{"formula": "hexagonal Sc3LuN4", "sg": "P-6m2", "xc": "DFT-r2SCAN", "atomic volume [Å^3/atom]": 14.1}
{"formula": "In2SnSe", "sg": "I-42d", "xc": "r2SCAN+rVV10", "atomic volume [Å^3/atom]": 32.6}
{"formula": "β-V2Mg2O7", "case": "ε_[100] = +0.8%, uniaxial", "experiment": "unstrained V2Mg2O7 (P-1): volume = 12.13 Å³/atom (diffraction)", "xc": "MACE-MPA-0 (machine-learned potential)", "atomic volume [Å^3/atom]": 12.9}
{"formula": "tetragonal AgZnZrHf", "sg": "P4mm", "xc": "DFT-r2SCAN", "atomic volume [Å^3/atom]": 19.1}